Simulation summary

PBEsol gives La4TiPS2 [P2/m] a net magnetization of 0.34 μB per atom. PBEsol gives CoPtCu5 [Cm, no. 8] (ε_biax = -1% in the (001) plane) a net magnetization of 0.23 μB per atom. LDA gives EuSrTi2O6 [I-42m] a net magnetization of 0.68 μB per atom. HSE12s predicts that iridium(IV) fluoride (IrF4) [Fdd2, no. 43] (5 GPa) has a net magnetization of 0.20 μB per atom. PBEsol predicts that Ir4Mn [C2/m, no. 12] has a net magnetization of 0.00 μB per atom. HSE06 predicts that NbVF6 [I4/mmm] has a net magnetization of 0.00 μB per atom. r2SCAN+SOC gives L12 FePd3 (5 GPa) a net magnetization of 1.10 μB per atom. Measurements on FePd3 (Pm-3m) at ambient pressure find a saturation moment per atom of 1.147 μB (experimental moment per unit cell). r2SCAN predicts that Rh3Ag2In [P4/mmm, no. 123] has a net magnetization of 0.30 μB per atom. LDA gives an atomically thin sheet of copper dichloride (CuCl2) (uniaxially strained in-plane by +2.4%, normal to a shortest lattice vector) a net magnetization of 0.00 μB per atom. PBEsol predicts that Sr2CrTaO6 [P4/mbm, no. 127] ((100)-layered antiferromagnetic order) has a net magnetization of 0.00 μB per atom. rSCAN predicts that MnCo2Ga3 [P4/mmm, no. 123] (12 GPa) has a net magnetization of 0.40 μB per atom. r2SCAN gives Co3Ir [P3m1, no. 156] a net magnetization of 1.50 μB per atom. HSE06 predicts that LaMnPtGe2 [I-4m2, no. 119] (ε_biax = -3% in the (001) plane) has a net magnetization of 0.00 μB per atom. HSE06+D3(BJ) predicts that orthorhombic CuGeO3 [Pmma] (+3% shear strain between [001] and [100]) has a net magnetization of 0.20 μB per atom. SCAN+rVV10 gives karelianite (vanadium trioxide) (6 GPa) a net magnetization of 0.80 μB per atom. PBEsol+U gives layered lithium chromite [R-3m, no. 166] ((11-20)-layered antiferromagnetic order) a net magnetization of 0.00 μB per atom. r2SCAN gives BaSrScFeO6 [F-43m] a net magnetization of 0.30 μB per atom. rev-vdW-DF2 predicts that MnCoSb3 [Cmmm, no. 65] has a net magnetization of 0.64 μB per atom. r2SCAN+rVV10 predicts that Ba2SrFe3O9 [P-3m1] (+1.5% shear strain between [11-20] and [1-100]) has a net magnetization of 0.80 μB per atom. PBEsol gives Fe6CoPt2Ni [P4mm, no. 99] (7.5 GPa) a net magnetization of 1.89 μB per atom. PBEsol gives BaSrCo4O8 [P-3, no. 147] a net magnetization of 0.00 μB per atom. TM gives V2Sn3S6Se4 [P3m1, no. 156] a net magnetization of 0.14 μB per atom. HSE06 predicts that Zr2TiCrS8 [P-3m1, no. 164] has a net magnetization of 0.18 μB per atom. PBEsol gives Fe3Si [Fm-3m] a net magnetization of 1.20 μB per atom. Measurements on it find a saturation moment per atom of 1.2 μB (saturation magnetization). PBEsol gives YbRuO3 [Pnma, no. 62] (remark: doubtful) a net magnetization of 0.37 μB per atom. BEEF-vdW predicts that V5Ru4Pt [P4/mmm, no. 123] has a net magnetization of 0.45 μB per atom. r2SCAN gives Fe2BC [P-6m2, no. 187] a net magnetization of 0.32 μB per atom. PBEsol+SOC gives Ce2MnIr4As3 [P-4m2, no. 115] (remark: not the ground state) a net magnetization of 0.24 μB per atom. HSEsol gives Ca5CrNi2O8 [P4/mmm] a net magnetization of 0.41 μB per atom. MS-B86bl predicts that FeCoPd6 [P4/mmm, no. 123] (ε_biax = -0.75% in the (001) plane) has a net magnetization of 0.91 μB per atom. MS1 predicts that FeCo2NiPd [P1, no. 1] (remark: doubtful: the cells may be in different spin or electronic states, so their differences needn't come from the stated change) has a net magnetization of 1.51 μB per atom. PBEsol+D4 gives CmS2 [P2_1/m, no. 11] (under uniaxial strain of +1.6% in the [001] direction) a net magnetization of 0.00 μB per atom.